PBEsol gives trigonal RbKZn2P2 (space group P-3m1) (remark: doubtful) a total (electronic + ionic) dielectric constant of 12.0.
PBEsol gives monoclinic BeZnCd4Te6 (space group Cm) (remark: doubtful) a total (electronic + ionic) dielectric constant of 11.1.
PBEsol predicts that LiNa2CuO2 (space group I4/mmm) has a total (electronic + ionic) dielectric constant of 8.5.
PBEsol gives rhombohedral NaKO (space group R3m) a total (electronic + ionic) dielectric constant of 7.5.
r2SCAN predicts that monoclinic Ba3Sr3SSe3Te2 (space group Cm) has a total (electronic + ionic) dielectric constant of 12.1.
r2SCAN gives rhombohedral KPt2Se3 (space group R-3m) (remark: doubtful) a total (electronic + ionic) dielectric constant of 11.4.
r2SCAN gives monoclinic Si4Se5SO2 (space group C2) a total (electronic + ionic) dielectric constant of 6.9.
PBEsol predicts that orthorhombic GaTaO4 (space group Cmmm) has a total (electronic + ionic) dielectric constant of 39.6.
PBEsol gives MgCu2SiS4 (space group I-42m) (+2.25% biaxial strain in the (001) plane) a total (electronic + ionic) dielectric constant of 9.4.
r2SCAN predicts that BaTiP2S8 (space group P-3) (remark: doubtful) has a total (electronic + ionic) dielectric constant of 25.5.
r2SCAN gives cubic Fr2LuAgBr6 (space group Fm-3m) (+1.5% uniaxial deformation along [110], cell otherwise fixed) a total (electronic + ionic) dielectric constant of 9.5.
r2SCAN predicts that orthorhombic ScGaAl2N4 (space group Pmm2) has a total (electronic + ionic) dielectric constant of 9.8.
Experimentally, Ti0.5Si0.5O2 (alloy) has a static permittivity of 23 (sol-gel film calcined at 600 C, 0.5 kHz to 13 MHz, approximate). PBEsol gives tetragonal TiSiO4 (space group I-4m2) a total (electronic + ionic) dielectric constant of 4.9.
In experiments on AlAs (F-43m), the static permittivity is 10.06 (300 K). r2SCAN predicts that zinc-blende AlAs (space group F-43m) has a total (electronic + ionic) dielectric constant of 10.2.
r2SCAN gives SiGe (space group P21) a total (electronic + ionic) dielectric constant of 21.7.
r2SCAN+D4 gives Cd2Zn3S4Se (space group I-4m2) a total (electronic + ionic) dielectric constant of 9.1.
r2SCAN gives tetragonal Ba3SiO5 (space group I4/mcm) a total (electronic + ionic) dielectric constant of 22.8.
Measurements on Ba2ScNbO6 (phase not stated) find a static permittivity of 35.7 (ceramic, microwave). PBEsol predicts that double perovskite Ba2ScNbO6 has a total (electronic + ionic) dielectric constant of 52.9.
Measurements on unstrained BaMoO4 (I41/a) find a static permittivity of 8.6 (polycrystal, microwave dielectric measurement). PBEsol gives scheelite-type BaMoO4 (space group I41/a) ((001) in-plane biaxial strain of +1.5%) a total (electronic + ionic) dielectric constant of 10.4.
r2SCAN+D4 predicts that trigonal Ca2CdO3 (space group P-3m1) (keeping the Ca2MgO3 lattice) has a total (electronic + ionic) dielectric constant of 11.4.
PBEsol gives triclinic K2Sn2Se5S (space group P1) (remark: doubtful) a total (electronic + ionic) dielectric constant of 13.1.
r2SCAN predicts that Cs2SrPb2Se4 (space group C2/m) (-0.5% biaxial strain in the (001) plane) has a total (electronic + ionic) dielectric constant of 11.0.
r2SCAN gives orthorhombic MgCd4TeS4 (space group Imm2) (remark: doubtful) a total (electronic + ionic) dielectric constant of 8.9.
PBEsol predicts that Li4OI2 (space group I4/mmm) has a total (electronic + ionic) dielectric constant of 11.0.
In the lab, unstrained NaNbO3 (perovskite, Pbcm) shows a static permittivity of 350. r2SCAN predicts that ilmenite-type NaNbO3 (space group R-3) ((0001) in-plane biaxial strain of -1%) has a total (electronic + ionic) dielectric constant of 13.8.
PBEsol predicts that NaInHfF6 (space group P312) has a total (electronic + ionic) dielectric constant of 11.9.
PBEsol gives tetragonal InAl2N3 (space group I-4m2) ((001) in-plane biaxial strain of +0.5%) a total (electronic + ionic) dielectric constant of 10.2.
r2SCAN predicts that monoclinic Mg2SnGe2O8 (space group C2/m) has a total (electronic + ionic) dielectric constant of 10.2.
PBEsol gives orthorhombic CaAl2S4 (space group Cccm) a total (electronic + ionic) dielectric constant of 10.2.
r2SCAN gives triclinic Sc4LaBi3O12 (space group P1) a total (electronic + ionic) dielectric constant of 36.2.
PBEsol predicts that tetragonal MgBeSi2P4 (space group I-4) (remark: doubtful) has a total (electronic + ionic) dielectric constant of 11.4.
In the lab, unstrained BaO2 (C11, I4/mmm) shows a static permittivity of 10.7 (at 2 MHz). r2SCAN+D3(BJ)-ATM gives tetragonal BaO2 (space group I4/mmm) (-0.75% uniaxial strain along [001]) a total (electronic + ionic) dielectric constant of 13.5.